Ni₄FeMn₃ (space group #123) was studied in rVV10, where its C13 equals 155.2 GPa, its C33 equals 194.2 GPa, its C44 equals 110.2 GPa, its largest local magnetic moment (spin contribution) equals 3.470 Bohr magnetons, its magnetocrystalline anisotropy per atom (positive favours an easy axis over an easy plane) equals -0.039 meV/atom and its volumetric magnetocrystalline anisotropy K_mc (positive for easy axis, negative for easy plane) equals -0.507 MJ/m³.
Within DFT-HSE06, NiAlCl6 (space group C2/m) (+4.5% biaxial strain in the (100) plane) is found to have a total magnetic moment per atom of 0.1 Bohr magnetons per atom.
Within PET-OMat-S (machine-learned potential), CdAg₂SiS₃Te (space group #8) is found to have a V/N of 25 Å³ per atom.
SnFe₃ (space group #194) was studied in DFT-HSE06, where its total magnetic moment per atom equals 2.2 Bohr magnetons per atom. In the lab, it shows a net moment of 1.7 μB/atom (at 2 K, by SQUID magnetometry, on a single crystal).
Within r2SCAN+rVV10, MoSn2S4Se2 (space group C2/m) (-2% biaxial strain in the (001) plane) is found to have a total magnetic moment per atom of 0.2 Bohr magnetons per atom.
Within TASK, NaCl-type SnTe (-0.8% axial strain in the [001] direction) is found to have a computed smallest direct gap of 0.430 eV. In experiments on unstrained SnTe (NaCl type, Fm-3m), the band gap is 0.18 eV (at L).
Within DFT-HSE06, Mo₄Ti₃ (space group #139) is found to have a V/N of 16 Å³ per atom.
ZrScP₂ (space group #123) was studied in PET-OMAD-S (machine-learned potential), where its ΔE_f equals -1.5 eV per atom.
Within optPBE-vdW, La12CoAuIn4 (space group P-62m) is found to have a V/N of 32 Å³ per atom.
Within rev-vdW-DF2, NiTi₃Ge₂Si₂ (space group #25) (remark: doubtful: it includes the strain energy of another functional's geometry) is found to have a ΔE_f of -0.4 eV per atom.
Within DFT-PBEsol, HgCdSSe (space group #156) ((0001)-plane biaxial strain: -0.8%) is found to have a V/N of 27 Å³ per atom.
Within DFT-PBEsol, Ga₂GeO₅ (space group #58) (pressurized to 10 GPa) is found to have a V/N of 12 Å³ per atom.
Within DFT-r2SCAN, Ru3Ni5 (space group Cmmm) is found to have a V/N of 12 Å³ per atom.
ordered Ga₀.₅Al₀.₅Se (space group #187) ((0001)-plane biaxial strain: -1%) was studied in DD-r2SCANH, where its computed smallest direct gap equals 3.003 eV and its optical transition energy (median) equals 6.436 eV.
Within DFT-r2SCAN, K₂CP₂ (space group #139) is found to have an orientationally averaged effective hole mass (harmonic average) of 0.924 m_0.
Within TPSS, Ag₄Sr (space group #139) (remark: doubtful: it includes the strain energy of another functional's geometry) is found to have a ΔE_f of -0.1 eV per atom.
SbNSe (space group #14) ((001)-plane biaxial strain: -1%) was studied in rev-vdW-DF2, where its V/N equals 31 Å³ per atom.
SnV₂ (space group #139) was studied in r2SCAN-L, where its ΔE_f equals 0.0 eV per atom.
Within r2SCAN-L, ordered SrTe₀.₂₅Se₀.₇₅ (space group #123) (remark: doubtful) is found to have an average electron effective mass of 0.39 m_0.
Within DFT-PBEsol, L10 MnRh (lattice fixed to that of PtMn) is found to have an average DOS within approximately ±0.4 eV of the Fermi level of 1.346 states/eV per atom and a largest local magnetic moment (spin contribution) of 3.077 Bohr magnetons. Measurements on unstrained MnRh (tetragonal CuAu (L1_0) type, P4/mmm) find an ordered moment of 2.3 μB (for Mn, 77 K, neutron diffraction).
C₆H₆Ga₂F₂O₄ (space group #2) was studied in rVV10, where its K_0 equals 23 GPa.
Within DFT-PBEsol, Ga₅InAu₂Sr₂ (space group #5) is found to have a K_0 of 67 GPa.
Cs2NaTbCl6 (space group Fm-3m) was studied in PBEsol+SOC, where its largest local magnetic moment (spin contribution) equals 5.719 Bohr magnetons and its magnitude of the largest atomic orbital magnetic moment equals 1.338 Bohr magnetons.
Within DFT-r2SCAN, ordered V₃As₀.₇₅P₀.₂₅ (space group #202) is found to have a ΔE_f of -0.6 eV per atom.